Formula; Space group; System; experiment; Theory; Remark; Result
monoclinic LiBS3; No. 14; -; -; r2SCAN+rVV10; -; average volume per atom 18.0 Å³/atom
rhombohedral Bi6TeO12(10-10) surface; No. 148; -; -; r2SCAN+rVV10; -; surface energy γ 0.50 J/m2
orthorhombic TiPdSi; No. 62; -; -; r2SCAN meta-GGA; -; "calculated density 6.87 g cm⁻³; energy above the convex hull of competing phases -92 meV/atom; cohesion energy 5.35 eV per atom; DOS at the Fermi level 0.13 per eV per atom"
tetragonal ordered Ta2.5Nb2.5Mo; No. 123; -; -; r2SCAN meta-GGA; -; "calculated density 12.31 g cm⁻³; energy above the convex hull of competing phases 14 meV/atom; cohesion energy 7.00 eV per atom; DOS at the Fermi level 1.13 per eV per atom"
CaPo; Fm-3m; -; -; AMSET without the carriers' screening of phonons (r2SCAN's bands fitted to HSE06's, with spin-orbit coupling); -; "electron mobility at 900 K (AMSET) 16 cm² V⁻¹ s⁻¹; AMSET power factor at 900 K and optimal electron doping 16.8 μW/(cm K²); Seebeck coefficient calculated with AMSET at 900 K and an electron concentration of 10¹⁹ cm⁻³ -429 uV/K; zT_max (n-type, 900 K, assumed κ_lat) 0.83; electron drift mobility along the second-best axis at T = 900 K from AMSET 16 cm² V⁻¹ s⁻¹; electron POP scattering rate at 900 K (undoped crystal) 281.9 per ps"
monoclinic CuIn5Se4S4(021) surface; No. 5; -; -; r2SCAN meta-GGA; perhaps lowered by a distortion; surface energy γ 0.40 J/m2
monoclinic Ca3Ge2As4; No. 14; -; -; r2SCAN+rVV10; -; "calculated density 4.30 g cm⁻³; energy above the convex hull of competing phases -46 meV/atom; cohesion energy 3.94 eV per atom"
tetragonal Li2In5(001) surface; No. 127; -; -; r2SCAN meta-GGA; -; work function φ 3.41 eV
cubic Al5Te4Se4; No. 216; -; -; r2SCAN meta-GGA; -; average volume per atom 26.5 Å³/atom
orthorhombic ScTi2N(021) surface; No. 65; -; -; r2SCAN meta-GGA; -; work function φ 3.19 eV
tetragonal CaAlGeH; No. 129; -; -; HSE06 hybrid DFT; -; theoretical direct gap E_g^dir 0.16 eV
orthorhombic Er4Sb3Te; No. 47; -; -; r2SCAN+D4; -; "G 44 GPa; tensile modulus 109 GPa"
Ba2CuGa; R3m; -; -; rev-vdW-DF2; -; E_exf 24.8 meV Å⁻²
monoclinic Zr2Nb2C3; No. 12; -; -; phonons alone in r2SCAN, at 300 K; -; "r2SCAN electron mean free path at 300 K, including any spin-orbit correction 9.4 nm; ρ_ph(300 K) 20.34 micro-ohm cm"
rhombohedral TlBiSe2; No. 166; -; -; r2SCAN+rVV10; -; net magnetic moment μ 0.00 μB per atom
monoclinic CuMnInSe3; No. 8; -; -; r2SCAN+rVV10; -; E_form -0.64 eV per atom
KSbB2O6; Cc; -; -; r2SCAN with the gap of HSE06, with independent particles; -; "max. principal optical refractive index extrapolated to zero photon energy 1.70; oscillator energy in the single-oscillator model of refractive index dispersion 11.7 eV"
cubic K2Pb2O3; No. 199; -; -; r2SCAN+rVV10; -; theoretical band gap 1.88 eV
BaZnTe2O7; Ama2; -; -; r2SCAN meta-GGA; -; net magnetic moment μ 0.00 μB per atom
monoclinic ordered In0.75Ga0.25N; No. 8; -; -; HSE06 with spin-orbit coupling where it matters, averaged at 300 K, over all directions; -; average effective mass of holes with the HSE06 hybrid functional 1.25 m₀
La4Ru3; I-43d; -; -; r2SCAN meta-GGA; -; net magnetic moment μ 0.00 μB per atom
3R-NbSe2; -; -; volume 21.62 Å³/atom (diffraction); rev-vdW-DF2; -; average volume per atom 21.8 Å³/atom
LaNi2P2; I4/mmm; -; volume 15.47 Å³/atom (diffraction); first-order quasi-harmonic phonons in HSE06 (with r2SCAN's k-mesh correction); -; "mean atomic volume at 300 K from the HSE06 hybrid functional with lattice vibrations included 15.33 Å³/atom; fraction of the positive contribution to thermal expansion canceled by modes with negative Grüneisen parameters at 300 K (HSE06) 0.00 %"
triclinic Ba3Ga4O9; No. 2; -; -; r2SCAN0; -; "theoretical direct gap E_g^dir 5.85 eV; calculated density 5.24 g cm⁻³; energy above the convex hull of competing phases -19 meV/atom"
monoclinic Ag5Al3; No. 12; -; -; r2SCAN meta-GGA; -; "spectral bandwidth of optical hyperbolicity 0.00 eV; chroma C* 3; lightness L* 88; a* -2; b* color value (+ yellow, − blue) 2; plasma energy (minimum over polarisation directions) 6.38 eV"
monoclinic PbY2Te4; No. 12; -; -; r2SCAN+rVV10; -; net magnetic moment μ 0.00 μB per atom
tetragonal TaNb2B2(210) surface; No. 127; -; -; r2SCAN meta-GGA; -; surface energy γ 3.45 J/m2
kesterite Ag2ZnGeS4; I-4; temperature: 300, mass of: S, mass: 127.6; -; Boltzmann equation in r2SCAN+rVV10, with S's mass set to 127.6; -; "wave-like tunneling fraction of the lattice thermal conductivity at 300 K from the Boltzmann transport equation in r2SCAN with the mass of one element altered 23.65 %; four-phonon contribution to the total scattering rate of heat-carrying phonons at 300 K with one element's mass modified (BTE, r2SCAN) 30.7 %; phonon mean free path at 50% cumulative lattice thermal conductivity at 300 K (BTE, r2SCAN, one element's mass changed) 3.5 nm; κ_L along a at 300 K (BTE, r2SCAN, one element's mass modified) 0.69 W/m-K; b-axis lattice thermal conductivity at 300 K (BTE, r2SCAN) with the atomic mass of one element changed 0.69 W/m-K; κ_L along c at 300 K (r2SCAN BTE, mass of one atomic species changed) 0.55 W/m-K"
cubic ordered Mg0.75Zn0.25O; No. 221; -; -; HSE06 hybrid DFT; -; net magnetic moment μ 0.00 μB per atom
CaGe2; P-3m1; -; -; r2SCAN meta-GGA; -; bulk modulus B 57 GPa
CuPO3F; P-1; -; -; r2SCAN+U+rVV10; -; "calculated density 3.47 g cm⁻³; energy above the convex hull of competing phases -3 meV/atom"
tetragonal Sr2NiTeO6(001) surface; No. 87; -; -; r2SCAN+U; may be polar; surface energy γ 1.39 J/m2